First-principles data

crystal & symmetry & case & expt. & method & remark & result \\
\hline
hexagonal-diamond Ge & - & under uniaxial strain of -1% in the [11-20] direction & - & revPBE & - & lowest zone-centre optic mode frequency (negative when imaginary) 50.13 cm^-1 \\
AlCd2InO5 & P63/mmc & - & - & DFT-LDA & doubtful: it includes the strain energy of another functional's geometry & E_f -1.7 eV per atom \\
BaMn2O3 & #65 & - & - & LDA+U & - & magnetization M 1.4 μB/atom \\
MoSSe & - & 2D sheet, uniaxially strained in-plane by +1%, normal to a shortest lattice vector & - & GGA-PBEsol & - & mean nearest-neighbour distance 2.435 Å; thickness t measured between outermost atomic centres 3.215 Å; minimum first-shell distance around S 2.397 Å; longest S–X distance (X = first-shell neighbor) 2.405 Å; resulting in-plane strain in the transverse direction -0.213 % \\
MgCdHgSe3 & #156 & (11-20)-plane biaxial strain: +0.8% & - & GGA-PBEsol & doubtful: the gap is so narrow that the bands may be inverted & effective mass of electrons 0.04 m0 \\
Ru4GeSi3 & #146 & under uniaxial strain of -0.75% in the [0001] direction & - & r²SCAN & - & strain energy 0.825 meV atom⁻¹; uniaxial stress (tension positive) -2.595 GPa \\
In5Cl9 & R-3c & at 6 GPa & In5Cl9 (R-3c) at ambient pressure: volume = 28.01 Å³/atom (diffraction) & PET-OMat-S (machine-learned potential) & - & cell volume per atom 24 A^3/atom \\
MnCoPt2 & #47 & - & - & GGA-PBEsol & - & cell volume per atom 13 A^3/atom \\
MgZnO2 & Pmmn & -1% biaxial strain in the (010) plane & - & PET-OMat-S (machine-learned potential) & - & strain energy 1.500 meV atom⁻¹; avg. in-plane stress (+ = tension) -2.484 GPa \\
SiGe & #194 & - & - & SevenNet-l3i5 (machine-learned potential) & - & E_f 0.3 eV per atom \\
BaCaSb4O12 & #162 & (0001)-plane biaxial strain: +1.6% & - & GGA-PBEsol & - & strain energy 6.128 meV atom⁻¹; avg. in-plane stress (+ = tension) 4.303 GPa \\
zinc-blende GeC & - & (110)-plane biaxial strain: -1.5% & - & PET-OMAD-S (machine-learned potential) & - & cell volume per atom 12 A^3/atom \\
Hf3ZrN4 & #12 & - & - & DFT-LDA & - & E_f -2.4 eV per atom \\
CuGa5Se8 & #216 & - & - & GGA-PBEsol & - & cell volume per atom 21 A^3/atom \\
Ge2SbInS5 & P3m1 & - & - & rVV10 & - & computed band gap E_g 0.8 eV \\
cubic KBH4 & #216 & - & - & GGA-PBE & - & computed minimum vertical band gap 6.416 eV \\